Crystal	Symmetry	Theory	Volume [Å³ per atom]	experimental value
Bi₄ClO₄P	C2/m, no. 12	GGA-PBE	19.5	-
ordered In₀.₇₅Al₀.₂₅Sb₀.₅As₀.₅	Pmm2, no. 25	GGA-PBE	31.3	-
Al4Ga2PAs2Sb3	Pm	GGA-PBE	26.2	-
ordered Ta₀.₅Nb₀.₅P	Pc, no. 7	PET-MAD-S 1.6 (machine-learned potential)	15.9	-
Mn₃MgC (manganese magnesium carbide)	Pm-3m, no. 221	PET-OMat-S (machine-learned potential)	11.8	-
Cs₂PdF₆ (cesium palladium fluoride)	Fm-3m, no. 225	GGA-PBEsol	19.9	volume = 20.25 Å³/atom (diffraction)
TaMoS₄ (tantalum molybdenum sulfide)	Cm, no. 8	optB88-vdW	19.0	-
NbVO₅ (niobium vanadium oxide)	Cm, no. 8	PET-MAD-S 1.6 (machine-learned potential)	13.1	-
cubic BaSnO3	Pm-3m	MACE-MPA-0 (machine-learned potential)	14.6	volume = 13.87 Å³/atom (diffraction)
GeSi₁₀Sn	P1, no. 1	GGA-PBEsol	21.3	-
CdTe (cadmium telluride)	-	GGA-PBE	35.9	volume = 34.01 Å³/atom (diffraction)
ordered Cd₀.₇₅Zn₀.₂₅S₀.₂₅Se₀.₇₅	Cm, no. 8	Stillinger-Weber (force field)	25.6	-
clausthalite (PbSe)	-	SevenNet-0 (machine-learned potential)	30.1	volume = 28.67 Å³/atom (298 K, diffraction)
HfZrSi2O8	I-4m2	SevenNet-l3i5 (machine-learned potential)	11.2	-
corundum-type In₂O₃	-	SevenNet-l3i5 (machine-learned potential)	13.3	volume = 12.61 Å³/atom (diffraction)
AlB₃N₄	P-43m, no. 215	PBE+D3(BJ)	7.0	-